First-principles data

We ran G0W0@r2SCAN on orthorhombic Ag2CrO4 (r2SCAN-optimized structure) and found that its theoretical energy gap is 2.30 eV. Measurements on Ag2CrO4 (Pnma) find a band gap of 1.82 eV (orthorhombic, powder, UV-vis diffuse reflectance).

We ran BEEF-vdW on the molybdenum sulfide Mo2S3 (P2_1/m) and found that its theoretical energy gap is 0.00 eV.

When the sodium telluride Na2Te (Fm-3m) is calculated with HSE06, the theoretical energy gap is 2.84 eV.

We ran LAK on Br9Cs3Sb2 (P-3m1) and found that its theoretical energy gap is 2.24 eV. When it is measured, the optical gap is 2.31 eV (layered vacancy-ordered perovskite, powder, UV-vis reflectance).